Formula & Space group & Case & Theory & Atomic volume [A^3/atom] & experimental value \\
\hline
AuCu3-type Sn$_{3}$Th & - & - & rSCAN & 26.6 & volume 26.31 Å³/atom (diffraction) \\
Cd3HgS2Se2 & Pmm2 & +0.75% biaxial strain in the (100) plane & PBEsol & 26.7 & - \\